Simulation summary

Q: What does r2SCAN+U give for V3O7 in C2/c?
A: The atomic volume is 12 Å³/atom.

Task: estimate the r2SCAN+U result for Y8Cu7MgO20 in P1.
Answer: atomic volume 13 Å³/atom

Q: What does DFT-HSE06 give for rock-salt GeS?
A: The atomic volume is 20 Å³/atom.
As measured, GeS (Pnma) has a volume of 20.48 Å³/atom (diffraction).

Task: estimate the DFT-PBEsol result for Sc4SiPS2 in I4/mmm.
Answer: atomic volume 18 Å³/atom

Task: estimate the DFT-r2SCAN result for Co3Be4B2 in P-62m.
Answer: atomic volume 8 Å³/atom

Task: estimate the DFT-r2SCAN result for V4Ti2C5 in R-3m.
Answer: atomic volume 10 Å³/atom

Task: estimate the rev-vdW-DF2 result for GaS2 in R3m.
Answer: atomic volume 24 Å³/atom

Q: What does r2SCAN+rVV10 give for LaO3 in Pmmn?
A: The atomic volume is 14 Å³/atom.

Q: What does r2SCAN+rVV10 give for CdCa2Sb2 in Cmc2_1?
A: The atomic volume is 29 Å³/atom.
As measured, CdCa2Sb2 (Pnma) has a volume of 29.25 Å³/atom (120 K, diffraction).

Q: What does r2SCAN+U give for Cr2(SO4)3 in R-3?
A: The atomic volume is 12 Å³/atom.
In experiments on it, the volume is 12.30 Å³/atom (diffraction).

Q: What does r2SCANh give for TaBeYO5 in C2/c?
A: The atomic volume is 11 Å³/atom.

Q: What does DFT-r2SCAN give for Co2TaSn in Fm-3m?
A: The atomic volume is 15 Å³/atom.

Task: estimate the r2SCAN+rVV10 result for ThTe in Fm-3m.
Answer: atomic volume 31 Å³/atom
When ThTe (Pm-3m) is measured, the volume is 28.27 Å³/atom (diffraction).

Q: What does DFT-r2SCAN give for Cd3Ag in I4/mmm?
A: The atomic volume is 20 Å³/atom.

Q: What does r2SCAN+rVV10 give for ZrSc2KO2N2 in R-3m?
A: The atomic volume is 13 Å³/atom.

Q: What does r2SCAN+U give for W2O3 in R-3c?
A: The atomic volume is 12 Å³/atom.

Q: What does r2SCAN+rVV10 give for CdSb2 in I4_122?
A: The atomic volume is 31 Å³/atom.

Task: estimate the HSE06+D3 result for SnNaAs in R3m.
Answer: atomic volume 26 Å³/atom

Q: What does HSE06+D3 give for Ga2HgSe2 in P6_3/mmc?
A: The atomic volume is 25 Å³/atom.

Q: What does r2SCAN+rVV10 give for SnO2 in P4_2/mcm?
A: The atomic volume is 16 Å³/atom.
In experiments on SnO2 (P42/mnm), the volume is 11.92 Å³/atom (diffraction).

Q: What does r2SCAN+rVV10 give for α-GeSe?
A: The atomic volume is 24 Å³/atom.
In the lab, it shows a volume of 22.91 Å³/atom (diffraction).

Task: estimate the DFT-r2SCAN result for AgLaSe2 in P2_1/c.
Answer: atomic volume 25 Å³/atom

Task: estimate the DFT-r2SCAN result for VSc3N4 in P6_3/mmc.
Answer: atomic volume 11 Å³/atom

Q: What does DFT-r2SCAN give for GaCd2Ag2AsSe6 in Cm?
A: The atomic volume is 26 Å³/atom.

Task: estimate the DFT-r2SCAN result for AlCaN in P4/nmm.
Answer: atomic volume 16 Å³/atom

Task: estimate the r2SCAN+U result for Mn3O5 in C2/c.
Answer: atomic volume 10 Å³/atom

Task: estimate the DFT-r2SCAN result for Mg13GeO12 in R-3m.
Answer: atomic volume 10 Å³/atom

Task: estimate the DFT-r2SCAN result for Ag in Cmcm.
Answer: atomic volume 17 Å³/atom
In experiments on Ag (Fm-3m), the volume is 17.06 Å³/atom (diffraction).

Q: What does r2SCAN+rVV10 give for W2Cd2K2Te4Br3Cl3 in P-1?
A: The atomic volume is 29 Å³/atom.

Task: estimate the r2SCAN+rVV10 result for BeMgS2 in I-42d.
Answer: atomic volume 18 Å³/atom

Q: What does r2SCAN+rVV10 give for In4AuTe2 in P-3m1?
A: The atomic volume is 30 Å³/atom.

Q: What does DFT-r2SCAN give for Ni2PaDyB8 in I4/mmm?
A: The atomic volume is 10 Å³/atom.